CsNO3 (Pmmn) by the Bethe-Salpeter equation for an X-ray absorption spectrum (on r²SCAN's bands) => σ$_{abs}$ at the first O K-edge XAS peak (BSE) 2.46 Mb
TaVC (P3m1), (01-11) surface by r²SCAN+rVV10 => specific surface energy 2.89 J m⁻²
Tl$_4$MgI$_6$ (Im$\bar{3}$m, cubic) by r²SCAN+rVV10 => calculated electronic band gap 2.56 eV
chalcopyrite-type zinc silicon diphosphide by DFT-HSE06 => calculated electronic band gap 2.00 eV; vs experiment: band gap 2.1 eV (chalcopyrite)
K2Pb2Ge2O7 (P-3) by DFT-r2SCAN => density 5.43 g/cm³, energy relative to competing phases -42 meV per atom, atomization energy per atom 4.45 eV per atom
D8₈ Mn$_5$Si$_3$ (10$\bar{1}$2) by DFT-r2SCAN => specific surface energy 1.73 J m⁻²
cadmium metagermanate (C2/c, monoclinic) by derived from AMSET without the carriers' screening of phonons (r²SCAN's bands fitted to HSE06's, with spin-orbit coupling), and from the phonons' Boltzmann equation (r²SCAN) => peak n-type ZT at 900 K with the lattice thermal conductivity scaled from 300 K 0.1503
CaIn$_7$ (Fm$\bar{3}$m, cubic) by r²SCAN+rVV10 => atomic volume 25.6 Å3/atom
MgGa2SnN4 (I-42m) by r²SCAN, without spin-orbit coupling, over all directions => average electron effective mass 0.17 m0
CdGaAsS (R3m, rhombohedral) by DFT-HSE06 => calculated min. direct gap 1.39 eV
Cd$_3$Te$_2$S (Cc, monoclinic) by DFT-r2SCAN => bulk modulus B$_0$ 46 GPa
potassium vanadium trioxide (Pbcm, orthorhombic) by GW (G0W0 from r²SCAN) => calculated electronic band gap 5.81 eV; vs experiment: band gap 3.1 eV (powder, 295 K, diffuse reflectance)